First-principles data

[linear response in PBEsol] B2 C2 Y1 (P4/mbm): electron-phonon coupling constant λ = 0.42; vs measured: electron–phonon coupling constant = 0.4 (polycrystal, by McMillan's formula, McMillan formula with Tc = 1.0 K)
[DFT (PBEsol)] AlB2-type MnB2: maximum spin polarization of the phonon-limited current over all directions = 0.00 %, magnitude of the average transport spin polarization (electron–phonon scattering only) = 0.00 %, phonon contribution to the resistivity at room temperature along the best-conducting axis = 20.89 uOhm cm